{"compound": "TaOs2In", "space_group": "Fm-3m", "method": "LDA", "V/N [Å^3/atom]": 15.7}
{"compound": "ordered Hg0.5Zn0.5S0.25Se0.75", "space_group": "R3m", "method": "optPBE-vdW", "V/N [Å^3/atom]": 26.5}
{"compound": "TiCu2Pd", "space_group": "P4/mmm", "method": "r²SCAN", "V/N [Å^3/atom]": 13.7}
{"compound": "SrSnP", "space_group": "P4/nmm", "method": "HSE12s", "V/N [Å^3/atom]": 28.5}
{"compound": "Nb6MoSn", "space_group": "Pm-3", "method": "HSE", "V/N [Å^3/atom]": 17.9}
{"compound": "zincblende boron phosphide", "lab value": "volume 11.68 Å³/atom (diffraction)", "method": "GGA-PBEsol", "V/N [Å^3/atom]": 11.6}
{"compound": "Ta2VCN2", "space_group": "Ama2", "method": "r2SCAN+rVV10", "V/N [Å^3/atom]": 10.9}
{"compound": "lutetium titanate (Lu2Ti2O7)", "space_group": "C2/m", "method": "GGA-PBEsol", "V/N [Å^3/atom]": 14.0}
{"compound": "Ni7Al", "space_group": "I4/mmm", "system": "(100)-plane biaxial strain: -0.75%", "method": "EAM (force field)", "V/N [Å^3/atom]": 10.9}
{"compound": "TlCdInBr6", "space_group": "P312", "method": "optB88-vdW", "V/N [Å^3/atom]": 34.2}
{"compound": "TiPtSe3Te", "space_group": "P3m1", "method": "r2SCAN+D3(BJ)", "V/N [Å^3/atom]": 23.0}
{"compound": "ordered Sn0.4Ge0.6S0.4Se0.6", "space_group": "R3m", "system": "uniaxial [0001] strain of -2.25%", "method": "GGA-PBEsol", "remark": "doubtful: it relaxed to a cell whose proportions differ from the given one's by over 8%", "V/N [Å^3/atom]": 22.3}